We ran WC on a neutral Al-site vacancy (V_Al) (site 2 of 2) in trigonal AlGa2N3 (space group P3m1, no. 156) (48-atom cell, chemical potentials of the pure elements) (remark: doubtful: it includes the strain energy of another functional's geometry) and found that its E_form is 9.4 eV. We ran SevenNet-l3i5 (machine-learned potential) on 3C-GaP and found that its volume is 21 Å^3/atom. Experimentally, it has a volume of 20.24 Å³/atom (diffraction). When a neutral Mg-site vacancy (V_Mg) in rhombohedral ordered Mg0.5Zn0.5O (space group R-3m, no. 166) (supercell of 28 atoms) is calculated with HSE06+D3(BJ), the theoretical width of the largest electronic gap close to EF is 3.953 eV, the theoretical energy gap between occupied and unoccupied states is 0.000 eV, the net μ_spin per cell is 2 μB and the maximum atom-resolved spin moment is 0.196 μB. Experimentally, Mg0.5Zn0.5O (alloy) has a band gap of 4.5 eV (film). We ran rev-vdW-DF2 on a 2D form of trigonal HfSTe (space group P3m1, no. 156) (3L) and found that its vacuum work function is 4.2 eV.